- MgHgS2 (#123): PET-OMAD-S (machine-learned potential) single-crystal elastic constant C44 30.60 GPa, Hill-averaged Poisson ratio 0.309, polycrystalline longitudinal sound velocity 4.391 km s⁻¹, transverse acoustic velocity vT in polycrystalline form 2.310 km s⁻¹, Debye temperature (elastic) 288.1 K
- Ti2PbSrO6 (#107), ε_[100] = +0.75%, uniaxial: PET-MAD-S 1.6+D3(BJ) (machine-learned potential) cell volume per atom 12 Å3/atom
- Mo2NbTiN4 (#8): DFT (PBE) density of electronic states g(E) within roughly 0.2 eV on either side of the Fermi level 0.473 states/eV per atom
- NbZn2 (Fd-3m): DFT (r2SCAN) mass density 8.409 g/cm3, avg. NN distance rNN 2.643 Å, lattice parameter along the a axis 7.070 Å, mean bond length between the Nb site and its 16 nearest neighbours 2.964 Å
- B2NP (#187): r²SCAN+rVV10 formation enthalpy 0.1 eV atom⁻¹
- Cd2SSe (#156): DFT (PBEsol) single-crystal elastic constant C33 88.51 GPa, single-crystal elastic constant C44 13.62 GPa, Hill-averaged Poisson ratio 0.371, polycrystalline longitudinal sound velocity 3.840 km s⁻¹, transverse acoustic velocity vT in polycrystalline form 1.740 km s⁻¹, Debye temperature (elastic) 195.9 K
- GaInPAs (#160), -1.2% (0001) biaxial strain: GFN1-xTB (tight binding) lowest ω_opt(Γ) (< 0 if imaginary) 33.59 1/cm
- AlGaZnO4 (R3m), +3% uniaxial strain along [11-20]: PET-OMat-S (machine-learned potential) cell volume per atom 11 Å3/atom
- wurtzite CuCl (P63mc): DFT (PBE) (remark: without LO-TO splitting) ω_max(Γ) 246 1/cm [measured: CuCl (F-43m): highest zone-centre phonon = 166 cm⁻¹ (4.2 K, inelastic neutron scattering)]
- Cd2Zr (#139): DFT (PBEsol) mass density 8.556 g/cm3, avg. NN distance rNN 3.035 Å, lattice parameter along the a axis 3.101 Å, c lattice constant 12.76 Å, mean bond length between the Cd site and its 10 nearest neighbours 3.056 Å
- Ga3InS4 (#156): DFT (LDA) calculated energy band gap 1.0 eV
- HfZr5CN5 (#156), ε_[1-100] = -1.5%, uniaxial: DFT (PBEsol) cell volume per atom 12 Å3/atom
- willemite-II Si3N4 (#220), under 8 GPa: DFT (PBEsol) (remark: without LO-TO splitting) ω_max(Γ) 955 1/cm [measured: Si3N4 (beta, P63/m) at ambient pressure: highest zone-centre phonon = 1045 cm⁻¹ (ceramic, 300 K, micro-Raman)]
- CrW3NbN5 (#156), -1% (0001) biaxial strain: DFT (PBE) lattice parameter along the a axis 2.843 Å, c lattice constant 14.22 Å, mass density 12.78 g/cm3, avg. NN distance rNN 2.151 Å, shortest W–neighbor distance in the first coordination shell 2.148 Å, longest W bond length in the first coordination shell 2.223 Å
- TiNi4Al (F-43m): WC calculated energy band gap 0.0 eV
- Nb2SrBa3O9 (#194), -0.75% (0001) biaxial strain: DFT (r2SCAN) strain energy Es 1.231 meV per atom, mean in-plane stress σ∥ (positive = tensile) -1.361 GPa
- AlGaSc2S6 (#146), +2% axial strain along [0001] at fixed cross-section: DFT (PBEsol) avg. NN distance rNN 2.417 Å, shortest Ga–neighbor distance in the first coordination shell 2.387 Å, longest Ga bond length in the first coordination shell 2.669 Å
- HgBr (I4/mmm): rev-vdW-DF2 effective mass of electrons 0.32 m_0
- quartz (SiO2) (#154): PET-MAD-S 1.6+D3(BJ) (machine-learned potential) relative total energy (P1 phase taken as zero) -69.55 meV per atom
- Ga4AsP3 (#215), ε_[110] = +1.2%, uniaxial: GFN1-xTB (tight binding) cell volume per atom 23 Å3/atom
- L12 Rh3V, ε_[001] = +2.4%, uniaxial: LAK density of electronic states g(E) within roughly 0.2 eV on either side of the Fermi level 0.544 states/eV per atom, mean carrier speed at the Fermi energy 5.122 10⁵ m/s
- Ti2ZrPb3O9 (#25): hybrid DFT (HSE06) calculated energy band gap 3.4 eV
- Al2PAs (#160): GFN1-xTB (tight binding) GH 33.59 GPa, polycrystalline Young's modulus (Hill) 86.64 GPa, single-crystal elastic constant C11 122.1 GPa, single-crystal elastic constant C12 47.34 GPa, single-crystal elastic constant C13 38.04 GPa, single-crystal elastic constant C33 127.5 GPa
- AlInAsSb (#25), same cell size and shape as InAlPSb: DFT (PBEsol) GH 27.07 GPa, polycrystalline Young's modulus (Hill) 71.94 GPa
- GaLiSTe (#160): PET-MAD-S 1.6+D3(BJ) (machine-learned potential) B0 36 GPa
- face-centered cubic Au: DFT (r2SCAN) density of electronic states g(E) within roughly 0.2 eV on either side of the Fermi level 0.271 states/eV per atom, mean carrier speed at the Fermi energy 14.21 10⁵ m/s, GH 17.89 GPa, polycrystalline Young's modulus (Hill) 51.67 GPa, single-crystal elastic constant C11 168.3 GPa, single-crystal elastic constant C12 147.2 GPa [measured: shear modulus = 28 GPa (fcc, 293 K), Young's modulus = 77 GPa (298 K, commercial purity), C11 = 192.5 GPa (fcc, single crystal, 300 K), C12 = 157 GPa (fcc)]
- SnGeBi4Te8, 2D sheet: HSE06@PBE (remark: doubtful) electron affinity (EA) 4.8 eV
- CaSrO2 (#187): DFT (PBE) lowest ω_opt(Γ) (< 0 if imaginary) 135.6 1/cm
- AlRuNbTi (#216): revTPSS density of electronic states g(E) within roughly 0.2 eV on either side of the Fermi level 1.300 states/eV per atom, mean carrier speed at the Fermi energy 2.478 10⁵ m/s
- Nb2TaN3 (#8): LAK density of electronic states g(E) within roughly 0.2 eV on either side of the Fermi level 0.036 states/eV per atom
- GaSc2N3 (#164), +2.4% (0001) biaxial strain: DFT (r2SCAN) ε⊥ (normal to the (0001) plane) -1.033 %
- TeMoO6 (P4mm): PET-OMAD-S (machine-learned potential) lowest ω_opt(Γ) (< 0 if imaginary) -156.7 1/cm